PBE+U run on CsF9Rb2V2 (space group P6_3/mmc) finished: lattice constant a = 6.305 angstrom, unit cell dimension c = 15.14 angstrom
PBE+D3(BJ) run on MoS7SeW3 (space group P3m1) finished: lattice constant a = 3.168 angstrom, unit cell dimension c = 24.41 angstrom, density = 7.442 g/cc, ⟨dNN⟩ = 2.417 angstrom, shortest W nearest-neighbour distance = 2.403 angstrom, maximum first-shell W–neighbour separation r_max = 2.522 angstrom
GGA-PBEsol run on orthorhombic GeNi (space group Pnma), under biaxial strain of -2% in the (001) plane finished: lattice constant a = 5.192 angstrom, unit-cell edge length b = 3.390 angstrom, unit cell dimension c = 5.881 angstrom, density = 8.427 g/cc, ⟨dNN⟩ = 2.314 angstrom, shortest Ge nearest-neighbour distance = 2.314 angstrom; vs experimental value: GeNi (Pnma): a = 5.381, b = 3.428, c = 5.811 Å (diffraction, on the paper's own axes)
rev-vdW-DF2 run on Cd3Se2SnTe2 (space group P4mm), uniaxial [110] strain of -1.6% finished: lattice constant a = 4.200 angstrom, unit cell dimension c = 11.98 angstrom, density = 6.832 g/cc, ⟨dNN⟩ = 2.887 angstrom, shortest Se nearest-neighbour distance = 2.830 angstrom, maximum first-shell Se–neighbour separation r_max = 2.999 angstrom
PBE+D3(BJ) run on NbTaS2Se2 (space group P3m1), +1.5% biaxial strain in the (0001) plane finished: lattice constant a = 3.413 angstrom, unit cell dimension c = 12.18 angstrom, density = 6.705 g/cc, ⟨dNN⟩ = 2.517 angstrom, shortest S nearest-neighbour distance = 2.463 angstrom, maximum first-shell S–neighbour separation r_max = 2.472 angstrom
GGA-PBEsol run on Ge4MnTa (space group C2/m), uniaxial [010] strain of +2.4% finished: lattice constant a = 8.817 angstrom, unit-cell edge length b = 3.397 angstrom, unit cell dimension c = 6.413 angstrom, density = 9.760 g/cc, ⟨dNN⟩ = 2.638 angstrom, shortest Mn nearest-neighbour distance = 2.612 angstrom
GGA-PBE run on RuIrSi4 (space group R-3m) finished: lattice constant a = 4.030 angstrom, unit cell dimension c = 19.77 angstrom, density = 7.265 g/cc, ⟨dNN⟩ = 2.459 angstrom, shortest Si nearest-neighbour distance = 2.451 angstrom, maximum first-shell Si–neighbour separation r_max = 2.491 angstrom
GGA-PBEsol run on Mg3O7Ti2 (space group Cmc2_1) finished: lattice constant a = 17.72 angstrom, unit-cell edge length b = 5.124 angstrom, unit cell dimension c = 5.310 angstrom, density = 3.866 g/cc, ⟨dNN⟩ = 1.934 angstrom, shortest Ti nearest-neighbour distance = 1.895 angstrom
GGA-PBEsol run on AlCoGaPd (space group P4mm), P = 6 GPa finished: lattice constant a = 2.848 angstrom, unit cell dimension c = 6.113 angstrom, density = 8.774 g/cc, ⟨dNN⟩ = 2.481 angstrom, shortest Ga nearest-neighbour distance = 2.438 angstrom, maximum first-shell Ga–neighbour separation r_max = 2.848 angstrom
PBE+D3(BJ) run on Mo2ReS6 (space group P3m1), -3% biaxial strain in the (0001) plane finished: lattice constant a = 3.064 angstrom, unit cell dimension c = 18.34 angstrom, density = 6.353 g/cc, ⟨dNN⟩ = 2.389 angstrom, shortest Re nearest-neighbour distance = 2.399 angstrom, maximum first-shell Re–neighbour separation r_max = 2.412 angstrom
r²SCAN run on K3ScCl6 (space group Fm-3m) finished: lattice constant a = 10.78 angstrom, density = 1.989 g/cc, ⟨dNN⟩ = 2.789 angstrom
r²SCAN run on BaF6Te (space group Fdd2), uniaxial [010] strain of +2% finished: lattice constant a = 15.04 angstrom, unit-cell edge length b = 15.51 angstrom, unit cell dimension c = 8.848 angstrom, density = 4.879 g/cc, ⟨dNN⟩ = 2.125 angstrom, shortest Ba nearest-neighbour distance = 2.614 angstrom; vs experimental value: BaF6Te (Fdd2): a = 15.059, b = 15.206, c = 9.005 Å (diffraction, on the paper's own axes)
GGA-PBE run on Fe2Pt3Ni3 (space group Cmmm), at 5 GPa finished: lattice constant a = 7.532 angstrom, unit-cell edge length b = 7.556 angstrom, unit cell dimension c = 3.612 angstrom, density = 14.10 g/cc, ⟨dNN⟩ = 2.579 angstrom, shortest Ni nearest-neighbour distance = 2.545 angstrom
r²SCAN run on HfO2 (space group Pbcn), P = 6 GPa finished: lattice constant a = 4.905 angstrom, unit-cell edge length b = 5.625 angstrom, unit cell dimension c = 5.149 angstrom, density = 9.841 g/cc, ⟨dNN⟩ = 2.018 angstrom, average Hf-site bond length (6 nearest neighbors) = 2.080 angstrom; vs experimental value: HfO2 (tetragonal, P42/nmc) at ambient pressure: density 10.1 g/cm³
GGA-PBEsol run on C7Si6Ti (space group R3m), uniaxial [0001] strain of -1.5% finished: lattice constant a = 3.110 angstrom, unit cell dimension c = 53.03 angstrom, density = 3.369 g/cc, ⟨dNN⟩ = 1.883 angstrom, shortest C nearest-neighbour distance = 1.860 angstrom, maximum first-shell C–neighbour separation r_max = 2.029 angstrom
r²SCAN run on B6Y (space group Pm-3m), under biaxial strain of +2.25% in the (111) plane finished: lattice constant a = 4.117 angstrom, density = 3.664 g/cc, ⟨dNN⟩ = 1.823 angstrom, shortest Y nearest-neighbour distance = 2.919 angstrom, maximum first-shell Y–neighbour separation r_max = 3.069 angstrom, lattice strain perpendicular to the (111) planes = -2.591 %; vs experimental value: unstrained B6Y (CaB6 type, Pm-3m): density 3.67 g/cm³; unstrained B6Y (Pm-3m): a = 4.103 Å (polycrystal)
GGA-PBEsol run on C2SiTa (space group P3m1), under biaxial strain of -1% in the (0001) plane finished: lattice constant a = 3.169 angstrom, unit cell dimension c = 11.01 angstrom, density = 8.085 g/cc, ⟨dNN⟩ = 1.957 angstrom, shortest C nearest-neighbour distance = 1.911 angstrom, maximum first-shell C–neighbour separation r_max = 2.160 angstrom
r²SCAN run on 2H-SZn, under biaxial strain of +2% in the (0001) plane finished: lattice constant a = 3.879 angstrom, unit cell dimension c = 6.175 angstrom, density = 4.021 g/cc, ⟨dNN⟩ = 2.343 angstrom, shortest Zn nearest-neighbour distance = 2.343 angstrom, maximum first-shell Zn–neighbour separation r_max = 2.360 angstrom; vs experimental value: unstrained SZn (wurtzite 2H, P63mc): density 4.09 g/cm³ (X-ray density); unstrained SZn (wurtzite, P63mc): a = 3.82, c = 6.25 Å
GGA-PBE run on Fe2Sb (space group P4/nmm) (remark: not the ground state) finished: lattice constant a = 3.838 angstrom, unit cell dimension c = 6.366 angstrom
r²SCAN run on AlGa2InO6 (space group R3), uniaxial [1-100] strain of -0.5% finished: lattice constant a = 5.055 angstrom, unit cell dimension c = 13.66 angstrom, density = 6.197 g/cc, ⟨dNN⟩ = 1.932 angstrom, shortest O nearest-neighbour distance = 1.905 angstrom, maximum first-shell O–neighbour separation r_max = 2.269 angstrom
GGA-PBE run on tetragonal O3W (space group P4/nmm) finished: lattice constant a = 5.366 angstrom, unit cell dimension c = 3.984 angstrom, density = 6.712 g/cc, ⟨dNN⟩ = 1.841 angstrom; vs experimental value: a = 5.25, c = 3.915 Å (tetragonal, above 700 °C); O3W (monoclinic, P21/c): density 7.2 g/cm³
GGA-PBEsol run on FeSe (space group P6_3/mmc), uniaxial [1-100] strain of +0.75% finished: lattice constant a = 3.746 angstrom, unit cell dimension c = 4.898 angstrom, density = 7.564 g/cc, ⟨dNN⟩ = 2.463 angstrom, shortest Fe nearest-neighbour distance = 2.449 angstrom, maximum first-shell Fe–neighbour separation r_max = 2.488 angstrom; vs experimental value: unstrained FeSe (NiAs type, P63/mmc): a = 3.64, c = 5.97 Å; unstrained FeSe (hexagonal, P63/mmc): density 6.7 g/cm³ (298 K)
r²SCAN run on hexagonal Li3Sb (space group P63/mmc) finished: lattice constant a = 4.677 angstrom, unit cell dimension c = 8.322 angstrom, density = 3.004 g/cc, ⟨dNN⟩ = 2.701 angstrom; vs experimental value: a = 4.71, c = 8.326 Å (α, Na3As type, high-temperature phase, above 923 K), density 2.96 g/cm³ (hexagonal, calculated from crystal structure)
GGA-PBE run on HfPt2SSe5, free-standing 2D crystal, uniaxial Δa/a0 = +2%, with a the shortest lattice vector finished: lattice constant a = 3.803 angstrom, unit-cell edge length b = 18.59 angstrom, ⟨dNN⟩ = 2.525 angstrom, thickness d from the bottommost to the topmost atom = 3.165 angstrom, shortest Hf nearest-neighbour distance = 2.534 angstrom, maximum first-shell Hf–neighbour separation r_max = 2.753 angstrom